{"formula": "ZrAu3NaTe4", "sg": "#111", "case": "-3.6% biaxial strain in the (100) plane, other dimensions held", "xc": "DD-r2SCANH", "calculated smallest direct gap [eV]": 1.540}
{"formula": "ReNbS3Se", "sg": "#156", "xc": "r2SCAN+rVV10", "density of states within about 0.2 eV of the Fermi level [states/eV per atom]": 0.632, "spin polarisation near the Fermi level [%]": 38.97, "largest spin moment on one atom [μB]": 0.638}
{"formula": "Zn2HgCdTe4", "sg": "#6", "xc": "Stillinger-Weber (force field)", "remark": "without LO-TO splitting", "top optical phonon [cm-1]": 266}
{"formula": "Al4Rh3Ru", "sg": "#123", "xc": "PBEsol", "density of states within about 0.2 eV of the Fermi level [states/eV per atom]": 0.180}
{"formula": "AgInTe2 (silver indium telluride)", "sg": "#4", "xc": "SevenNet-l3i5 (machine-learned potential)", "bulk modulus [GPa]": 34, "observed": "AgInTe2 (chalcopyrite, I-42d): bulk modulus 29.6 GPa"}
{"formula": "La2Se2HF", "sg": "#187", "xc": "HSE06", "volume [Å³/atom]": 20.4}
{"formula": "GaInLa2C2O2", "sg": "#156", "xc": "r²SCAN", "elastic Debye temperature [K]": 399.6}
{"formula": "Sr6As3P", "sg": "#8", "xc": "HSE06", "calculated band gap [eV]": 1.15}
{"formula": "SnPt5Sb", "sg": "#123", "xc": "SevenNet-l3i5 (machine-learned potential)", "lowest optical phonon at the zone centre (negative if imaginary) [cm⁻¹]": 53.61}
{"formula": "SrAuAs", "sg": "P-6m2", "case": "at 1.5 GPa", "xc": "vdW-DF3-opt2", "calculated band gap [eV]": 0.00}
{"formula": "TaLaN2O", "sg": "#69", "case": "started as Fmmm", "xc": "PBEsol", "median energy of the optical transitions [eV]": 3.699}
{"formula": "Nb3C2", "sg": "#127", "xc": "PET-MAD-S 1.6 (machine-learned potential)", "bulk modulus [GPa]": 229}
{"formula": "GaLiK2F6", "sg": "#225", "case": "at 7.5 GPa", "xc": "HSE06+BSE", "binding energy of the lowest direct exciton [eV]": 2.168, "energy of the lowest bright exciton [eV]": 7.835, "refractive index at 589 nm with excitons": 1.535}
{"formula": "4H-zinc sulfide", "case": "+1% biaxial strain in the (11-20) plane", "xc": "PBEsol", "volume [Å³/atom]": 19.5, "observed": "unstrained ZnS (4-layer polytype, P63mc): volume 19.81 Å³/atom (diffraction)"}
{"formula": "SnInAg6", "sg": "#187", "xc": "r²SCAN", "energy of formation [eV/atom]": -0.01}
{"formula": "SnCdCu2Se3Te", "sg": "#8", "xc": "r²SCAN", "calculated band gap [eV]": 0.00}
{"formula": "MnK2S2", "sg": "#72", "case": "+1.5% uniaxial strain along [100], other dimensions held", "xc": "LAK", "net moment [μB/atom]": 1.00}
{"formula": "BiTlF6", "sg": "R-3", "xc": "r²SCAN", "lattice constant a [Å]": 5.412, "lattice constant c [Å]": 16.11, "density [g/cm³]": 6.427, "mean distance to the nearest neighbour [Å]": 2.187}
{"formula": "Ca4PbBi2O2", "sg": "Pmm2", "xc": "AM05", "shear modulus (Hill average) [GPa]": 28.21, "Young's modulus (Hill average) [GPa]": 72.03, "Poisson's ratio (Hill average)": 0.277, "longitudinal speed of sound in a polycrystal [km/s]": 3.865, "transverse speed of sound in a polycrystal [km/s]": 2.147}
{"formula": "Al2CuNiCo", "sg": "#156", "case": "at 3 GPa", "xc": "TM", "density of states within about 0.2 eV of the Fermi level [states/eV per atom]": 0.559}
{"formula": "Cu2Nb5", "sg": "#139", "xc": "r²SCAN", "volume [Å³/atom]": 16.4}
{"formula": "C2N2S", "sg": "#64", "xc": "HSE06+D3", "density [g/cm³]": 1.382, "mean distance to the nearest neighbour [Å]": 1.262, "lattice constant a [Å]": 8.848, "lattice constant b [Å]": 7.046, "mean distance from the S site to its 2 nearest neighbours [Å]": 1.689}
{"formula": "Ag4CuAuNb2Te8", "sg": "I-4m2", "case": "at 3 GPa", "xc": "HSE06", "change in volume [%]": -10.55}
{"formula": "C10H10Cl2HgN6O2", "sg": "#2", "case": "at 1.5 GPa", "xc": "r2SCAN+D3(BJ)", "hole mass (harmonic mean over directions) [m_e]": 1.519}
{"formula": "C10Cl8 (octachloronaphthalene)", "sg": "#14", "xc": "rVV10", "lowest optical phonon at the zone centre (negative if imaginary) [cm⁻¹]": 18.14}
{"formula": "CuUKTe3", "sg": "#63", "xc": "PBEsol", "net moment [μB/atom]": 0.33}
{"formula": "Fe2UP2", "sg": "#129", "case": "+1% biaxial strain in the (001) plane", "xc": "PBEsol", "net moment [μB/atom]": 0.05}
{"formula": "Mo2NbS3Se3", "sg": "#156", "case": "+0.5% uniaxial strain along [1-100]", "xc": "GFN1-xTB (tight binding)", "remark": "doubtful: it relaxed to a cell whose proportions differ from the given one's by over 8%", "volume [Å³/atom]": 18.0}
{"formula": "RuCoP2", "sg": "#11", "xc": "MACE-MPA-0 (machine-learned potential)", "remark": "without LO-TO splitting", "top optical phonon [cm-1]": 409}
{"formula": "Pd5VTe", "sg": "#123", "case": "+1.5% uniaxial strain along [001], other dimensions held", "xc": "HSE06", "calculated band gap [eV]": 0.00}
{"formula": "AgGaS2 (silver gallium sulfide)", "sg": "#160", "xc": "PBEsol", "calculated smallest direct gap [eV]": 0.748, "observed": "AgGaS2 (chalcopyrite, I-42d): band gap 2.69 eV (300 K, direct)"}
{"formula": "CuAu3", "sg": "#221", "xc": "WC", "remark": "doubtful", "density of states within about 0.2 eV of the Fermi level [states/eV per atom]": 0.327}